LDA predicts that BaMgLa2O5 (Immm) has a calculated direct band gap of 2.792 eV.
PBEsol predicts that BaSrGa4 (P6/mmm, no. 191) has a D(E) averaged from about 0.2 eV below to about 0.2 eV above E_F of 0.521 states/eV per atom, a polarization-averaged intraband plasma energy of 3.211 eV, an ω_p (basal plane) of 3.765 eV, a free-carrier plasma energy in the c direction of 1.609 eV, an orientationally averaged ρλ figure of merit of 22.44 10⁻¹⁶ Ω m² and a basal-plane ρλ of 17.18 10⁻¹⁶ Ω m².
HSE06+D3(BJ) predicts that Al2ZrN2 (C2/m) has a calculated electronic band gap of 0.0 eV.
PET-OMat-S (machine-learned potential) gives RbAu3Te2 (P-3m1, no. 164) a G_VRH of 1.95 GPa, a Young's modulus (Voigt–Reuss–Hill average) of 5.30 GPa, a C11 of 8.27 GPa, a C12 of 5.09 GPa, a C13 of 5.76 GPa and a C33 of 6.36 GPa.
AK13 gives AlVO4 (Fd-3m, no. 227) a one-third of the trace of the high-frequency dielectric tensor of 3.811, an isotropically averaged refractive index n(λ → ∞) of 1.952 and a signed birefringence (n_ε − n_ω) of 0.000.
r2SCAN predicts that BeAgAuSiS4 (I-4, no. 82) (remark: doubtful: the cell and its end members may not have kept one structure) has a ΔH_mix relative to BeAg2SiS4 (I-4) and BeAu2SiS4 (I-4) of -2.177 meV/atom.
PBEsol gives LaPbO2Cl (P21/m, no. 11) a calculated electronic band gap of 3.1 eV.
r2SCAN gives AcLaTl2Se4 (P2/m, no. 10) a hole effective mass (harmonic mean over directions) of 0.354 mₑ.
HSE06+BSE gives ZnLa2SiO6 (R-3, no. 148) a BSE refractive index at 589 nm of 2.174.
AM05 predicts that Ag3NO3S (R3c, no. 161) has a volume per atom of 15 Å³/atom. In the lab, Ag3NO3S (P213) shows a volume of 15.58 Å³/atom (diffraction).
rVV10 gives ZrVSe4 (C2/m, no. 12) a bulk modulus B of 38 GPa.
vdW-DF-cx gives B2NP (I-42d, no. 122) (+1% [100] uniaxial strain) a strain energy of 1.177 meV/atom and a uniaxial stress σ (positive in tension) of 4.364 GPa.
PBEsol gives MgGeN2 (P63/mmc, no. 194) (remark: doubtful: the gap is so narrow that the bands may be inverted) a hole effective mass (harmonic mean over directions) of 1.072 mₑ.
PBEsol predicts that NiPt2Cu (Pmmm, no. 47) has a D(E) averaged from about 0.2 eV below to about 0.2 eV above E_F of 1.163 states/eV per atom, an average v_F of 2.897 10⁵ m/s, a spin polarization near the Fermi level of -46.01 %, a G_VRH of 85.27 GPa, a Young's modulus (Voigt–Reuss–Hill average) of 228.7 GPa and a largest local spin magnetic moment μ_spin of 0.784 μ_B.
PBEsol gives ZrNiSi (P-62m, no. 189) (remark: without LO-TO splitting) a highest Γ-point phonon frequency of 427 cm-1.
r2SCAN gives CoPt4Ni (P4/mmm, no. 123) (+0.75% [100] uniaxial strain) a magnetic moment per atom of 0.7 μB/atom.
r2SCAN gives InGa3As2Sb2 (R3m, no. 160) (biaxially strained by -3% in the (11-20) plane) a volume per atom of 26 Å³/atom.
PET-MAD-S 1.6 (machine-learned potential) gives SrThF6 (Fm-3m, no. 225) (remark: without LO-TO splitting) a highest Γ-point phonon frequency of 615 cm-1.
PBEsol predicts that SiGeN2O (P1, no. 1) (biaxially strained by +0.75% in the (001) plane) has a lowest Γ-point phonon frequency excluding acoustic modes (imaginary reported as negative) of 141.6 cm-1.
r2SCAN+rVV10 predicts that InS (Fmm2, no. 42) has a calculated direct band gap of 1.285 eV. Experimentally, InS (β, orthorhombic) has a smallest direct gap of 2.58 eV.
PET-OMAD-S (machine-learned potential) gives spinel Mg2GeO4 (+1.2% [001] uniaxial strain) a strain energy of 0.962 meV/atom and a uniaxial stress σ (positive in tension) of 2.573 GPa.
r2SCAN+rVV10 gives wurtzite MgSe (P63mc) (-4.5% biaxial strain in the (10-10) plane) a calculated electronic band gap of 3.3 eV. Experiment gives unstrained MgSe (zinc blende, F-43m) a band gap of 4.05 eV (300 K).
r2SCAN gives GaN (R3m, no. 160) (biaxially strained by -0.8% in the (0001) plane) a unit cell dimension a of 3.156 Å, a lattice parameter c of 39.06 Å, a mass density of 6.190 g/cc, a nearest-neighbor distance averaged over all atoms of 1.937 Å, a smallest first-neighbour distance of gallium of 1.936 Å and a distance from Ga to its farthest first-shell neighbor of 1.948 Å. Experiment gives unstrained GaN (wurtzite, P63mc) a density of 6.095 g/cm³ (300 K).
r2SCAN predicts that RbZnInBr6 (P312) has a ΔE_f of -1.3 eV atom⁻¹.
r2SCAN gives HfZr5N2 (C2) a volume per atom of 18 Å³/atom.
PET-OMAD-S (machine-learned potential) gives Ca2SSe (R-3m) a volume per atom of 24 Å³/atom.
r2SCAN gives Sr3Lu4O9 (R3, no. 146) a hole effective mass (harmonic mean over directions) of 1.309 mₑ and a largest normal-mode wavenumber at the simulation cell's Brillouin-zone center of 674.2 cm-1.
HSE06 predicts that GaAl2As2Sb (Imm2, no. 44) (biaxially strained by +2.4% in the (010) plane) has a calculated electronic band gap of 1.6 eV.
GAM gives V2Sn (I4/mmm, no. 139) ((100) plane strained biaxially by +2%, remaining dimensions unchanged) a calculated electronic band gap of 0.0 eV.
PBEsol predicts that Hg2ZnSeTe2 (Imm2, no. 44) (remark: without LO-TO splitting) has a highest Γ-point phonon frequency of 178 cm-1.
PET-OMAD-S (machine-learned potential) gives Hf2N2S (I4/mmm, no. 139) a ΔE_f of -1.7 eV atom⁻¹.
PBEsol predicts that Zr3Pd4BiAs3 (I222, no. 23) (remark: doubtful) has a hole effective mass (harmonic mean over directions) of 0.564 mₑ.